Computed values

compound	symmetry	system	observed	method	remark	result
Ba2NiN2	I4/mmm	-	-	DFT-HSE06	-	computed energy band gap 1.47 eV
Pb2SnCd3As3Sb3	Cm	-	-	DFT-PBEsol	-	Debye temperature derived from elastic moduli 157.9 K
PdFeCo2	P4/nmm	-	-	DFT (LDA)	-	cell volume per atom 11.4 Å³ per atom
AlGa2As3	I-4m2	+2.4% (001) biaxial strain, out-of-plane dimension fixed	-	DFT-PBEsol	-	lowest ω_opt(Γ) (< 0 if imaginary) 74.83 cm^-1
InZnRbCl6	P312	fixed CsZnInCl6 cell	-	evGW0@r2SCAN	-	computed energy band gap 6.88 eV
Co3MnLa2As4	P-4m2	-	-	SevenNet-0 (machine-learned potential)	without LO-TO splitting	ω_max(Γ) 214 cm^-1
Zn6CAs2	P-31m	pressure: 10 GPa	-	DFT-HSE06	-	DOS near EF (about ±0.2 eV) 0.144 states/eV per atom
Sn4GeSiC2	Pm	uniaxial [100] strain of +4.5%	-	DFT (LDA)	-	DOS near EF (about ±0.2 eV) 0.245 states/eV per atom
MoCu3	P63/mmc	on the lattice of MoCo3	-	DFT-r2SCAN	-	computed energy band gap 0.00 eV
stannite SnHgCu2Se4	I-42m	biaxial ε∥ = +1.2%, (001) plane	unstrained SnHgCu2Se4 (I-42m): a = 5.829 Å (powder X-ray diffraction); unstrained SnHgCu2Se4 (tetragonal, I-42m): density = 6.45 g/cm³	DFT-r2SCAN	-	a 5.938 Å; length of lattice vector c 11.30 Å; density 6.354 g cm⁻³; average nearest-neighbour interatomic distance 2.482 Å; shortest Hg–X distance (X in the first shell) 2.699 Å; maximum distance from Hg to its first-shell neighbors 2.699 Å
AuPbSeF	P4/nmm	on the lattice of AgPbSeF	-	DFT-HSE06	-	electron band mass 0.32 m0
Al4N2AsSb	Pmm2	biaxial ε∥ = -2%, (100) plane	-	DFT-r2SCAN	doubtful: the k-mesh, or the interpolation on it, may be too coarse	cell volume per atom 16.3 Å³ per atom
Sr2Mn3Sb2O2	I4/mmm	spins ferromagnetic	-	DFT-PBEsol	-	cell volume per atom 17.6 Å³ per atom
C24H15F6O8PSe8	P-1	on the lattice of C24H15F6O8PS8	-	rVV10	-	average nearest-neighbour interatomic distance 1.345 Å; mean distance between the selenium site and the 2 closest atoms 1.897 Å
V2MnPd9	P4/mmm	-	-	PET-OMat-S (machine-learned potential)	-	lowest ω_opt(Γ) (< 0 if imaginary) 75.72 cm^-1
PbH3Cl	Cmc21	-	-	PET-OMat-S+D3(BJ) (machine-learned potential)	-	polycrystalline shear modulus in the Voigt-Reuss-Hill approximation 4.35 GPa; VRH Young's modulus 11.49 GPa; Voigt-Reuss-Hill Poisson ratio ν_VRH 0.321